Calculations on Mg₂TiSiN₄ (Pmn2₁) with PET-OMat-S+D3(BJ) (machine-learned potential) yield a cell volume per atom of 11 Å³ per atom. Calculations on TiTa2Mo3 (P4/mmm) with EAM (force field) yield a cell volume per atom of 17 Å³ per atom. Calculations on Zn7S3Te3Se (Cm) with MACE-MPA-0 (machine-learned potential) yield a cell volume per atom of 25 Å³ per atom. Calculations on Hf₄Pd₂Ag₅Au (I4mm) with DFT (r2SCAN) yield a cell volume per atom of 18 Å³ per atom. With rev-vdW-DF2, we obtain for Ti₂AsPSe₈ (C2/m) a cell volume per atom of 22 Å³ per atom. With DFT-PBEsol, we obtain for TaNbCo2 (P21/m) a cell volume per atom of 14 Å³ per atom. With DFT (r2SCAN), we obtain for CuO (P4₂/mmc) a cell volume per atom of 11 Å³ per atom. In experiments on CuO (C2/c), the volume is 10.11 Å³/atom (diffraction). With BEEF-vdW, we obtain for rock-salt NbC (Fm3̄m) a cell volume per atom of 11 Å³ per atom. In the lab, it shows a volume of 11.16 Å³/atom (diffraction). With DFT-PBEsol, we obtain for Ca₃AuSn₃Ge₂ (P6̄2m) a cell volume per atom of 24 Å³ per atom. With DFT (r2SCAN), we obtain for Sc₂SiO₅ (I4₁/amd) a cell volume per atom of 12 Å³ per atom. With PET-OMat-S (machine-learned potential), we obtain for GeSi₆C (R3m) a cell volume per atom of 18 Å³ per atom. Calculations on Sc₂Ru₄GaAl (P4/mmm) with DFT-PBEsol yield a cell volume per atom of 15 Å³ per atom.